In₃GdYb₂ (P3̄m1)
functional: LDA
magnetic moment per atom: 1.19 μ_B/atom

ordered InP₀.₅As₀.₅ (R3m), C(P) (site 1 of 4), 1 in 12
functional: r²SCAN
substitution energy E_sub: 3.50 eV

Hf4CoBi2 (C2/c), Ir substituting for Co, 1 in 4
functional: HSE03
near-Fermi-level density of states (DOS, window half-width ≈ 0.4 eV): 0.550 states/eV per atom

(001) Co₃TaTi₂ surface (Imma), 11.8 Å film
functional: EAM (force field)
surface energy γ: 2.11 J/m^2

Pt₅Ta₃ (Cmmm)
functional: v2-sregTM
computed electronic band gap: 0.00 eV

SnMnNa₂Se₄ (I4̄), v(Na)⁰ (site 2 of 2), 32-atom cell, from the pure elements
functional: GGA-PBEsol
ΔE_f: 2.26 eV

digallium pentatelluride (Ga₂Te₅) (I4/m), (101) slab, 20.6 Å film
functional: N12-SX
computed electronic band gap: 1.51 eV
expt.: Ga2Te5 (I4/m): smallest direct gap = 1.36 eV (film, optical absorption corrected for scattering)

SnYMg₁₄ (Amm2)
functional: rSCAN
near-Fermi-level density of states (DOS, window half-width ≈ 0.4 eV): 0.421 states/eV per atom

YAgAl (P-62m), (10-10) surface, 6.2 Å film
functional: GGA-PBEsol
surface energy γ: 1.45 J/m^2

Al₃AgNiCo (I4/mmm)
functional: GGA-PBEsol
bulk elastic modulus: 147 GPa

CuZr₄Mg (P4/mmm), Ca(Mg), 1 in 4
functional: r²SCAN
substitution energy E_sub: 0.96 eV

Sb₂Se₂Te (R3̄m), Fe(Sb), 1 in 14
functional: GW (G0W0 from r²SCAN)
computed width of the largest electronic gap close to E_F: 0.742 eV
computed energy gap between occupied and unoccupied states: 0.742 eV

tin monosulfide (SnS) (Amm2)
functional: HSE
near-Fermi-level density of states (DOS, window half-width ≈ 0.4 eV): 0.034 states/eV per atom

Pt₂HfSe₃Te₃ (Cm)
functional: r²SCAN+D3(BJ)
a-axis length: 19.30 Å
unit cell dimension b: 3.860 Å
unit-cell parameter c: 6.129 Å
ρ: 8.645 g/cm^3
mean distance to the closest neighbouring atom: 2.613 Å
interaxial angle β in the conventional cell: 91.59 degrees

Ta3Al2C (P4132), Si substituting for C, 1 in 4
functional: SCAN+rVV10
computed energy gap between occupied and unoccupied states: 0.000 eV

Sc₂Mg₃SiO₈ (Cm)
functional: GGA-PBEsol
E_form: -3.08 eV per atom

(010) GeSi₅ surface (P2₁/m), 7.7 Å film, hydrogen-capped
functional: mBEEF
remark: doubtful: it includes the strain energy of another functional's geometry
surface energy referenced to the bulk and molecular H₂: 0.085 J/m^2

Bi₄Se₃O₄ (Amm2)
functional: r²SCAN
remark: doubtful
direction-averaged hole mass m_h (harmonic mean): 0.460 m₀

Pd4AuSn (C2/m), (100) surface, 8.4 Å film
functional: GGA-PBEsol
near-Fermi-level density of states (DOS, window half-width ≈ 0.2 eV): 0.454 states/eV per atom

CuGdO₂ (P6₃/mmc), Ce(Gd), 1 in 8
functional: HSE
remark: doubtful
computed width of the largest electronic gap close to E_F: 2.119 eV
computed energy gap between occupied and unoccupied states: 2.119 eV
total spin magnetic moment of the cell: 50 μ_B

hexagonal perovskite barium nickelate
functional: DD-r²SCANH
computed width of the largest electronic gap close to E_F: 3.607 eV
computed energy gap between occupied and unoccupied states: 3.607 eV

GaRh₂BaAs (I4mm), P(As), 1 in 5
functional: PET-OMat-S (machine-learned potential)
substitution energy E_sub: -0.53 eV

Cu2ZnGeTe4 (I-4), Cd substituting for Cu (site 2 of 2), 10% Cd
functional: GGA-PBEsol
computed energy gap between occupied and unoccupied states: 0.000 eV

MoRu2Al, (110) film, about 8 Å thick, with Cu for the outermost Ru
functional: HSE
work function φ: 4.44 eV